r²SCAN gives VIr2Ni2 (#12) a volume per atom of 12 Å3/atom. MACE-MPA-0 (machine-learned potential) predicts that LuNiZn4 (#187) has a volume per atom of 16 Å3/atom. HSE predicts that CuAl (#221) has a volume per atom of 13 Å3/atom. Measurements on CuAl (C2/m) find a volume of 14.03 Å³/atom (diffraction). GGA-PBEsol gives AlGaN2 (Pmc21) a volume per atom of 11 Å3/atom. GGA-PBEsol predicts that BaNi3Cu2 (#191) has a volume per atom of 15 Å3/atom. r2SCAN+rVV10 predicts that GaSnIO6 (#149) has a volume per atom of 13 Å3/atom. GGA-PBEsol gives LuVO4 (P2/c) a volume per atom of 11 Å3/atom. Experimentally, LuVO4 (I41/amd) has a volume of 12.80 Å³/atom (298 K, diffraction). MACE-MPA-0 (machine-learned potential) predicts that DyAg3Ga2 (P6/mmm) has a volume per atom of 20 Å3/atom. DFT-LDA gives Hf2SnSSe5 (#156) a volume per atom of 24 Å3/atom. PET-OMAD-S (machine-learned potential) predicts that beta-gallium(III) oxide (#12) has a volume per atom of 11 Å3/atom. In the lab, it shows a volume of 10.44 Å³/atom (273 K, diffraction). r2SCAN+D3(BJ) gives 2H-tungsten disulfide a volume per atom of 18 Å3/atom. In the lab, it shows a volume of 17.68 Å³/atom (diffraction). OFR2 gives Li2HfZnIn2 (#107) a volume per atom of 18 Å3/atom. r2SCAN+SOC predicts that BaZnSnSi2 (#119) has a volume per atom of 24 Å3/atom. SOGGA11 predicts that ZrTaAu (P4/nmm) has a volume per atom of 19 Å3/atom. GGA-PBEsol predicts that LiLa2CuO2S2 (#115) (ε_biax = -1.6% in the (100) plane) has a volume per atom of 16 Å3/atom. GGA-PBEsol gives Mn3HgTe4 (#1) (-1.5% [010] uniaxial strain) a volume per atom of 30 Å3/atom.